Computed values

We ran PBEsol on Pt4SiGe3 [Pm] (at 6 GPa) and found that its density of states within about 0.2 eV of the Fermi level is 0.237 states/eV per atom.
When LaIrGe3 [I4mm] is calculated with r²SCAN+rVV10, the density of states within about 0.2 eV of the Fermi level is 0.270 states/eV per atom.
When BaMn2Bi2 [I4/mmm] (on the lattice of BaMn2Sb2) is calculated with SCAN, the density of states within about 0.2 eV of the Fermi level is 0.748 states/eV per atom, the spin polarisation near the Fermi level is -44.56 % and the largest spin moment on one atom is 3.904 μB. When unstrained BaMn2Bi2 (ThCr2Si2-type, I4/mmm) is measured, the ordered moment is 3.83 μB (single crystal, for Mn, 4 K, single-crystal neutron diffraction).
We ran LDA on EuPbTi2O6 [I-42m] (same cell size and shape as BaEuTi2O6) and found that its density of states within about 0.2 eV of the Fermi level is 0.591 states/eV per atom, its spin polarisation near the Fermi level is 67.49 % and its largest spin moment on one atom is 6.472 μB.
We ran PBEsol on Hf4CN [I-4m2] ((001) biaxial strain, ε = -0.75%) and found that its density of states within about 0.2 eV of the Fermi level is 0.381 states/eV per atom and its mean in-plane stress, positive in tension is -3.365 GPa.
We ran PW91 on Hf2CrN3 [P-3m1] (remark: not the ground state) and found that its density of states within about 0.2 eV of the Fermi level is 0.326 states/eV per atom, its spin polarisation near the Fermi level is -4.16 % and its largest spin moment on one atom is 2.142 μB.
We ran PBE on Pt2GeSi [Pmc21] (+3.38% shear strain between [001] and [100]) and found that its density of states within about 0.2 eV of the Fermi level is 0.234 states/eV per atom.
When Hf3Nb4 [Fmm2] (-1.5% [010] uniaxial strain) is calculated with LDA, the density of states within about 0.2 eV of the Fermi level is 1.571 states/eV per atom.